Computed values

## MgAlAsTe [Pca21]
r2SCAN+rVV10 results
modulus of rigidity: 23 GPa
Young's modulus: 62 GPa

## ScNb3O6 [P6322]
HSEsol results
computed smallest direct gap: 1.93 eV
density: 6.05 g/cm^3
E_hull (compound itself excluded from the hull): -70 meV per atom

## UAuSn [P63mc]
DFT-r2SCAN results
density: 12.45 g/cm^3
E_hull (compound itself excluded from the hull): -78 meV per atom
cohesive energy: 4.53 eV/atom
D(EF): 0.20 per eV per atom

## TlIn5GaO9F3 [P1]
G0W0@r2SCAN, before the exciton results
computed G0W0 band gap without excitonic effects: 2.78 eV

## RaAcS2 [R-3m], (10-14) surface
DFT-PBEsol results
workfunction: 1.82 eV

## FeTiN2 [Fd-3m]
revTPSS results
magnetization M: 1.00 μ_B/atom

## NbReO6 [R3]
DFT-r2SCAN results
computed smallest direct gap: 2.14 eV

## K3GaSb2(010) surface [Ibam]
r2SCAN+rVV10 results
surface energy: 0.23 J m-2

## Ta3Nb5GaGe7As8 [Pm]
DFT-r2SCAN results
modulus of rigidity: 99 GPa
Young's modulus: 244 GPa

## V8Ge5C4 [P-6m2], (0001) surface
the study of adsorption in HSE06 (starting from r2SCAN's structures) results
E_ads of CO (HSE06): -0.41 eV

## Mn2Co5Ir9 [P-6m2], (0001) surface, slab: large
RPBE results
Ead of N using RPBE: -0.43 eV
Ead of O using RPBE: 0.53 eV
difference in energy of adsorption (N minus O) at the GGA-RPBE level: -0.96 eV

## V9O23 [Pmmn]
r2SCAN+U results
density: 2.81 g/cm^3
E_hull (compound itself excluded from the hull): 82 meV per atom

## Rb2SnTe5 [I4/mcm]
r2SCAN+rVV10 results
computed smallest direct gap: 0.81 eV

## GeTa2Te4 [Pnnm]
DFT-HSE06 results
computed smallest direct gap: 0.66 eV

## Sc3Hg2N2 [R-3m]
DFT-r2SCAN results
computed band gap Eg: 0.00 eV

## HgZn37MnPtTe40 [Pm]
r2SCAN+rVV10 results
mean atomic volume: 28.3 Å³ per atom

## BiO(HCO3) [P21/c]
r2SCAN+rVV10 results
magnetization M: 0.00 μ_B/atom

## MgScAlO4 [P2/m]
DFT-r2SCAN results
magnetization M: 0.00 μ_B/atom

## O3-LiCrO2
DFT-HSE06 results
computed band gap Eg: 4.99 eV

## orthorhombic perovskite SrZrO3(100) surface [Pnma]
the study of adsorption in HSE06 (starting from r2SCAN's structures) results
hydrogen adsorption energy calculated with the HSE06 hybrid functional: 0.85 eV

## BiTi6S13Cl [R3]
optB88-vdW results
magnetization M: 0.00 μ_B/atom

## CaHgF4 [P4/mmm], start: r²SCAN
GW (G0W0@r2SCAN) results
computed band gap Eg: 5.76 eV

## Na2Pt3P(111) surface [P4332]
RPBE results
Ead of H using RPBE: -0.75 eV
OH adsorption energy (RPBE): -0.73 eV
H adsorption energy minus OH adsorption energy (RPBE): -0.02 eV

## SnGeO4 [Pbcn]
DFT-r2SCAN results
density: 6.69 g/cm^3
E_hull (compound itself excluded from the hull): 3 meV per atom
cohesive energy: 4.92 eV/atom

## Sr5Ti4TaN10 [P4/n]
DFT-r2SCAN results
bulk elastic modulus: 132 GPa

## Ag2MgSnS4 [I-4]
DFT-HSE06 results
valence-band Nv*K* at the HSE06 level: 1.1
hole mass mh along the lowest-mass direction with the HSE06 hybrid functional: 0.76 m_0
mh* in the heaviest direction (HSE06): 1.40 m_0
minimum same-k energy spacing between the topmost valence band and the next near the valence band maximum in HSE06: 0.16 eV
assured hole Fermi surface complexity factor (HSE06): 1.1
assured HSE06 hole DOS effective mass: 1.15 m_0

## Sc6V26C27 [Pm-3m]
DFT-r2SCAN results
bulk elastic modulus: 240 GPa

## ScFe6Sn5Ge [P-6m2]
DFT-r2SCAN results
mean atomic volume: 16.5 Å³ per atom

## RbCeSnSe4(101) surface [P4/nbm]
DFT-r2SCAN results
ionization energy: 4.63 eV

## Ba2ZnTeO6 [R-3m]
r2SCAN+rVV10 results
computed band gap Eg: 2.84 eV
observed: band gap = 3.52 eV (12-layer polytype, powder, UV-visible absorption)

## FeRuIrGe(001) surface [P21/m]
DFT-r2SCAN results
workfunction: 4.45 eV

## ScCr5Te9 [P6322]
r2SCAN+rVV10 results
mean atomic volume: 25.6 Å³ per atom